Computed values

formula & space group & system & theory & remark & result & experiment \\
\hline
Fe3O2F4 & Pmn21, #31 & - & DFT-PBE & not the ground state & ρ 4.258 g/cm³; mean nearest-neighbour distance 1.991 angstrom; unit cell dimension a 9.306 angstrom; lattice constant b 4.806 angstrom; lattice constant c 4.805 angstrom; ⟨dNN⟩ (Fe site, 6-fold coordination) 2.059 angstrom & - \\
Ba2ZrTiO6 & Fm-3m & - & DFT-r2SCAN & - & ρ 6.150 g/cm³; mean nearest-neighbour distance 2.183 angstrom; unit cell dimension a 8.196 angstrom; shortest Ti nearest-neighbor distance 1.990 angstrom & - \\
L12 AgAu3 & Pm-3m, #221 & +0.5% equibiaxial strain in (001) & DFT-PBEsol & - & ρ 17.17 g/cm³; mean nearest-neighbour distance 2.874 angstrom; minimum first-shell distance around Au 2.874 angstrom; d_max from Au to its first coordination shell 2.892 angstrom; lattice strain perpendicular to the (001) planes -0.740 % & - \\
D03 Fe3Ga & - & - & DFT-PBEsol & - & ρ 8.663 g/cm³; mean nearest-neighbour distance 2.454 angstrom; unit cell dimension a 5.666 angstrom; ⟨dNN⟩ (Ga site, 8-fold coordination) 2.454 angstrom & a = 5.812 Å \\